Q: What does DFT-LDA give for tetragonal GeBi₂Se₄ in I4̄m2?
A: The enthalpy of formation is -0.22 eV/atom.

Q: What does mBJ give for rhombohedral rubidium hexafluoroiridate(V) in R3̄m?
A: The largest on-site spin moment is 1.514 Bohr magnetons.

Q: What does DFT-LDA give for hexagonal calcium arsenide in P6₃/mmc?
A: The directional harmonic mean hole mass ⟨1/m_h*⟩⁻¹ is 1.421 m_0 and the optical transition energy (median) is 3.590 eV.

Q: What does GGA-PBEsol give for orthorhombic CsPrCdSe₃ in Cmcm (-1% biaxial strain in the (001) plane)?
A: The cell parameter a is 4.293 Å, the lattice parameter b is 15.62 Å, the c-axis lattice parameter is 11.24 Å, the mass per unit volume is 5.492 g/cm^3, the mean nearest-neighbour distance is 2.823 Å and the shortest bond length from Se to its first coordination sphere is 2.593 Å.
Experimentally, CsPrCdSe3 (Cmcm) has a = 4.356, b = 15.747, c = 11.348 Å (153 K, diffraction, on the paper's own axes). Experimentally, unstrained CsPrCdSe3 (orthorhombic, Cmcm) has a density of 5.318 g/cm³ (153 K, calculated from X-ray cell).